Simulation summary

Task: estimate the MACE-MPA-0 (machine-learned potential) result for MoPt2-type VNi$_2$ ((010) plane strained biaxially by +0.8%).
Answer: atomic volume 11.6 Å³/atom
In experiments on unstrained VNi2 (Immm), the volume is 11.57 Å³/atom (diffraction).

Task: estimate the PBEsol result for Ta$_4$W (#166) (ε_[11$\bar{2}$0] = -3%, uniaxial).
Answer: atomic volume 17.1 Å³/atom

Task: estimate the r²SCAN result for TaNb2N3 (Imm2).
Answer: atomic volume 10.8 Å³/atom

Q: What does LDA give for TaSi (#62) (ε_[001] = +1%, uniaxial)?
A: The atomic volume is 14.8 Å³/atom.

Task: estimate the PBEsol result for CuBiTe (Pmn21).
Answer: atomic volume 24.5 Å³/atom

Q: What does GFN1-xTB (tight binding) give for In7P6Sb (R3m)?
A: The atomic volume is 27.5 Å³/atom.

Q: What does PET-OMat-S (machine-learned potential) give for Ti$_2$Mo$_2$CN$_3$ (#44)?
A: The atomic volume is 10.0 Å³/atom.

Task: estimate the PET-OMAD-S (machine-learned potential) result for Ca$_2$MgAu (#65).
Answer: atomic volume 26.1 Å³/atom

Q: What does r²SCAN give for ZrSi$_2$ (zirconium disilicide) (#181)?
A: The atomic volume is 16.6 Å³/atom.
In the lab, ZrSi2 (Cmcm) shows a volume of 16.71 Å³/atom (diffraction).

Task: estimate the r²SCAN result for Li$_3$AlGa$_2$O$_6$ (#12).
Answer: atomic volume 8.5 Å³/atom

Task: estimate the HSE12 result for Mo$_3$Rh$_5$ (#38).
Answer: atomic volume 13.9 Å³/atom

Q: What does PBEsol give for ScAgS$_2$ (#5)?
A: The atomic volume is 18.8 Å³/atom.